{"compound": "Rh4LiSn7", "space_group": "Imma", "system": "far pair", "method": "LAK", "density of states N(E) averaged over approximately E_F ± 0.4 eV [states/eV per atom]": 0.376}
{"compound": "Rh4Zr3Mg", "space_group": "R-3m", "method": "DFT-HSE06", "density of states N(E) averaged over approximately E_F ± 0.4 eV [states/eV per atom]": 0.599}
{"compound": "MoTa3", "space_group": "Immm", "system": "neutral Ta-site vacancy (site 2 of 2), 36-atom cell", "method": "DFT-HSE06", "density of states N(E) averaged over approximately E_F ± 0.4 eV [states/eV per atom]": 0.776}
{"compound": "Y3CoNi2", "space_group": "P4/mmm", "method": "BEEF-vdW", "density of states N(E) averaged over approximately E_F ± 0.4 eV [states/eV per atom]": 0.643, "spin polarization near E_F [%]": -0.64, "maximum atom-resolved spin moment [μB]": 0.738}
{"compound": "NbRhNi4", "space_group": "F-43m", "system": "Pd substituting for Rh, 1 in 4", "method": "DFT-PBEsol", "density of states N(E) averaged over approximately E_F ± 0.4 eV [states/eV per atom]": 1.108}
{"compound": "TaCs2Br4I2", "space_group": "I4/mmm", "method": "DFT-r2SCAN", "density of states N(E) averaged over approximately E_F ± 0.4 eV [states/eV per atom]": 0.771}
{"compound": "PtNiCuAl3", "space_group": "P3m1", "system": "Cd substituting for Cu, 1 in 6", "method": "MS-PBEl", "density of states N(E) averaged over approximately E_F ± 0.4 eV [states/eV per atom]": 0.269}
{"compound": "Zr5Si3", "space_group": "P-31m", "method": "DFT-HSE06", "density of states N(E) averaged over approximately E_F ± 0.4 eV [states/eV per atom]": 0.365}
{"compound": "AlCuRu4Mo2", "space_group": "R-3m", "system": "neutral Mo-site vacancy, 32-atom cell", "method": "DFT-PBEsol", "density of states N(E) averaged over approximately E_F ± 0.4 eV [states/eV per atom]": 0.606}
{"compound": "USbTe", "space_group": "P4/nmm", "measured": "ordered moment 1.93 μB (tetragonal P4/nmm, single crystal, for U, magnetization)", "method": "DFT-HSE06", "density of states N(E) averaged over approximately E_F ± 0.4 eV [states/eV per atom]": 0.454, "spin polarization near E_F [%]": 61.08, "maximum atom-resolved spin moment [μB]": 2.613}
{"compound": "TaZr3Y3N8", "space_group": "R-3m", "system": "neutral Y self-interstitial, 60-atom cell", "method": "OFR2", "remark": "doubtful", "density of states N(E) averaged over approximately E_F ± 0.4 eV [states/eV per atom]": 0.162}
{"compound": "CrCo2Ga", "space_group": "P4/mmm", "method": "DFT-r2SCAN", "density of states N(E) averaged over approximately E_F ± 0.4 eV [states/eV per atom]": 0.787}